First-principles data

| formula | symmetry | case | method | result | lab value |
|---|---|---|---|---|---|
| GeSc2Te4 | I-4m2 | - | rev-vdW-DF2 | energy per atom referenced to the R3m structure 46.80 meV/atom | - |
| pyrochlore bismuth tin oxide | Fd-3m | uniaxially strained by -1% along [110] | r2SCAN meta-GGA | volume 13.6 Å^3/atom | - |
| PdRuSi4 | R-3m | - | DFT (PBEsol) | calculated band gap E_g 0.00 eV | - |
| CrN4Sc3 | P2/c | - | PBEsol+DMFT | max. long-lived d moment (PM state) 2.836 μB; largest instantaneous d-shell magnetic moment 3.077 μB | - |
| Mg2CuInSe4 | I-4 | at 6 GPa | GLLB-SC | calculated E_g^dir 2.634 eV | - |
| P4S3Se2 | C2/c | - | HSE06+D3(BJ) | calculated band gap E_g 1.28 eV | - |
| Ir2PdPt | P4/mmm | - | RPA@r2SCAN | formation enthalpy 0.15 eV/atom | - |
| Al3Si2Y2 | C2/m | (100) biaxial strain, ε = -3.6% | MACE-MPA-0 (machine-learned potential) | volume 18.1 Å^3/atom | unstrained Al3Si2Y2 (C2/m): volume = 19.11 Å³/atom (293 K, diffraction) |